Calculated properties

| formula | symmetry | system | theory | result | experiment |
|---|---|---|---|---|---|
| PbTiO3 | R3m, #160 | - | MACE-MPA-0 (machine-learned potential) | cell volume per atom 13 A^3/atom | PbTiO3 (P4mm): volume = 12.66 Å³/atom (90 K, diffraction) |
| ordered GaSe0.5S0.5 | - | atomically thin sheet, +1% uniaxial strain along a shortest lattice vector | PW91 | me* 0.19 mₑ | - |